Computed values

Crystal  Symmetry  Case  Method  Remark  Cell volume per atom [A^3/atom]  experimental value
FeGeSi  Ima2  spins ferromagnetic  DFT-PBEsol  -  12.9  -
trigonal HfTa$_{2}$C$_{3}$  P$\bar{3}$m1  [1$\bar{1}$00] axis strained uniaxially by -1.5%  DFT-PBE  -  11.3  -
Hg2CuTi-type Mn$_{2}$CoGe  -  [001] axis strained uniaxially by +0.5%  DFT (LDA)  -  11.0  -
trigonal TaWS$_{2}$Se$_{2}$  P3m1  [1$\bar{1}$00] axis strained uniaxially by +1.2%  PBE+D3(BJ)  -  19.5  -
Sr3Hf2NbO9  P4/mmm  -  DFT-PBEsol  -  13.5  -
orthorhombic CaSrTi$_{2}$O$_{6}$  Amm2  -  rigid-ion Morse (force field)  doubtful  11.7  -
CuPt-ordered Ga$_{2}$AsSb  R3m  -  DFT-r2SCAN  -  25.8  -
monoclinic titanium orthosilicate  P2  [010] axis strained uniaxially by +1.5%  DFT-PBEsol  -  16.0  -
zinc-blende InAs  F-43m  +1.5% biaxial strain in the (110) plane  DFT-r2SCAN  -  29.1  unstrained InAs (F-43m): volume 27.79 Å³/atom (diffraction)
W4SSe7  P3m1  -3% uniaxial strain along [11-20]  PBE+D3(BJ)  -  19.1  -
2H-WSSe  -  -  optB88-vdW  -  19.8  -
orthorhombic Ti$_{2}$W$_{3}$  Fmmm  -  DFT-r2SCAN  -  16.0  -
orthorhombic CrFeCoNi  Pmm2  -  MEAM (force field)  -  11.4  -
B1 zirconium nitride  -  -  AM05  -  11.8  volume 11.99 Å³/atom (diffraction)
orthorhombic STiO$_{4}$  Cmmm  -  PET-MAD-S 1.6 (machine-learned potential)  -  10.0  -
wurtzite boron arsenide  -  -  DFT-PBE  -  14.0  BAs (F-43m): volume 13.63 Å³/atom (diffraction)
cubic K$_{2}$ZnZrO$_{4}$  F$\bar{4}$3m  6 GPa  PBEsol+U  -  19.2  -
rhombohedral Ti$_{3}$C$_{2}$  R3m  ε$_{biax}$ = +1% in the (0001) plane  PET-OMat-S (machine-learned potential)  -  12.4  -
monoclinic Ti$_{3}$SiO$_{8}$  C2/m  -  DFT-r2SCAN  -  9.8  -
CdPbO2  P4mm  -  rev-vdW-DF2  -  17.8  -
VSi5C6  P-4m2  at 7.5 GPa  GFN1-xTB (tight binding)  -  10.7  -
orthorhombic iron tetraboride  Pnnm  ε$_{biax}$ = -2.4% in the (100) plane  DFT-PBEsol  -  6.9  unstrained FeB4 (Pnnm): volume 7.28 Å³/atom (diffraction)
MgGaAlO4  Imma  -1.5% biaxial strain in the (001) plane  DFT-PBEsol  -  9.9  -
ScInAlN3  P3m1  +0.75% uniaxial strain along [11-20]  DFT-r2SCAN  -  10.8  -
monoclinic GeSiO$_{4}$  C2  [100] axis strained uniaxially by +2.4%  DFT-PBE  -  16.6  -
NiAs-type vanadium phosphide  P6$_{3}$/mmc  -  DFT-PBEsol  -  12.9  volume 13.62 Å³/atom (diffraction)
tetragonal PtCo$_{2}$NiSi$_{8}$  P4/mmm  4 GPa  DFT-PBEsol  -  13.1  -
Ge5Si3  R3m  -  Tersoff (force field)  -  21.6  -
orthorhombic lithium niobate  Pna2$_{1}$  ε$_{biax}$ = +2.4% in the (001) plane  DFT-PBEsol  -  10.9  unstrained LiNbO3 (R3c): volume 10.62 Å³/atom (293 K, diffraction)
trigonal SnSi$_{3}$O$_{8}$  P3m1  -  AM05  -  20.0  -
luzonite-type In3GaAs4  P-43m  -  PET-OMAD-S (machine-learned potential)  -  26.8  -
orthorhombic HfSn$_{3}$O$_{8}$  Cmmm  -  DFT-PBE  -  13.0  -